DFT results

formula  space group  theory  remark  result  measured
rhombohedral Cr2S3  R-3  r2SCAN+rVV10  the magnetic order is undecided  highest magnetic moment on any atom 2.63 Bohr magnetons; magnetisation μ$_{0M}$ 0.00 T; magnetic energy difference ΔE = E$_{other}$ − E$_{FM}$ (lowest-energy other order) -29 meV per magnetic atom  ordered moment = 1.36 μB (β, for Cr, 4.2 K, Cr II site)
YCo4Ni  P-6m2  r2SCAN  -  highest magnetic moment on any atom 1.86 Bohr magnetons; magnetisation μ$_{0M}$ 0.95 T; abs((N_↑ − N_↓)/(N_↑ + N_↓)) at E$_{F}$ 57 %; magnetic energy difference ΔE = E$_{other}$ − E$_{FM}$ (lowest-energy other order) 67 meV per magnetic atom  -
Sr2NiTaO6  C2/c  r2SCAN+U  the magnetic order is undecided  highest magnetic moment on any atom 1.10 Bohr magnetons; magnetisation μ$_{0M}$ 0.00 T; magnetic energy difference ΔE = E$_{other}$ − E$_{FM}$ (lowest-energy other order) -1 meV per magnetic atom  -
Li$_{2}$VO$_{3}$  C2/m  r2SCAN  -  highest magnetic moment on any atom 0.75 Bohr magnetons; magnetisation μ$_{0M}$ 0.00 T; magnetic energy difference ΔE = E$_{other}$ − E$_{FM}$ (lowest-energy other order) -17 meV per magnetic atom  -
Eu2FeO4  I4/mmm  r2SCAN+rVV10  -  highest magnetic moment on any atom 6.34 Bohr magnetons; magnetisation μ$_{0M}$ 1.15 T; abs((N_↑ − N_↓)/(N_↑ + N_↓)) at E$_{F}$ 89 %; magnetic energy difference ΔE = E$_{other}$ − E$_{FM}$ (lowest-energy other order) -45 meV per magnetic atom  -
Mn$_{2}$PtTe$_{3}$I$_{2}$  P$\bar{3}$m1  r2SCAN+rVV10  the magnetic order is undecided  highest magnetic moment on any atom 4.55 Bohr magnetons; magnetisation μ$_{0M}$ 0.00 T; magnetic energy difference ΔE = E$_{other}$ − E$_{FM}$ (lowest-energy other order) -167 meV per magnetic atom  -
BaCoO$_{3}$  P6$_{3}$/mmc  r2SCAN  -  highest magnetic moment on any atom 0.66 Bohr magnetons; magnetisation μ$_{0M}$ 0.19 T; abs((N_↑ − N_↓)/(N_↑ + N_↓)) at E$_{F}$ 100 %; magnetic energy difference ΔE = E$_{other}$ − E$_{FM}$ (lowest-energy other order) 18 meV per magnetic atom  BaCoO3 (hexagonal, chains of face-sharing CoO6 octahedra, P63/mmc): ordered moment = 0.53 μB (for Co, neutron powder diffraction)
TiMn2Pt3Sn3  Imm2  r2SCAN+rVV10  -  highest magnetic moment on any atom 4.05 Bohr magnetons; magnetisation μ$_{0M}$ 0.45 T; abs((N_↑ − N_↓)/(N_↑ + N_↓)) at E$_{F}$ 13 %; magnetic energy difference ΔE = E$_{other}$ − E$_{FM}$ (lowest-energy other order) 19 meV per magnetic atom  -
TlSrFe$_{4}$O$_{7}$  R3m  r2SCAN  -  highest magnetic moment on any atom 3.56 Bohr magnetons; magnetisation μ$_{0M}$ 0.00 T; magnetic energy difference ΔE = E$_{other}$ − E$_{FM}$ (lowest-energy other order) -152 meV per magnetic atom  -
Cu$_{3}$MnTe$_{4}$  P$\bar{4}$3m  r2SCAN  the magnetic order is undecided  highest magnetic moment on any atom 3.78 Bohr magnetons; magnetisation μ$_{0M}$ 0.16 T; abs((N_↑ − N_↓)/(N_↑ + N_↓)) at E$_{F}$ 8 %; magnetic energy difference ΔE = E$_{other}$ − E$_{FM}$ (lowest-energy other order) 7 meV per magnetic atom  -
Ni$_{9}$Sn  Cmmm  r2SCAN  the magnetic order is undecided  highest magnetic moment on any atom 0.86 Bohr magnetons; magnetisation μ$_{0M}$ 0.48 T; abs((N_↑ − N_↓)/(N_↑ + N_↓)) at E$_{F}$ 65 %; magnetic energy difference ΔE = E$_{other}$ − E$_{FM}$ (lowest-energy other order) 0.0 meV per magnetic atom  -
Sr$_{4}$ZnBeIr$_{2}$O$_{12}$  P$\bar{1}$  r2SCAN  -  highest magnetic moment on any atom 1.07 Bohr magnetons; magnetisation μ$_{0M}$ 0.00 T  -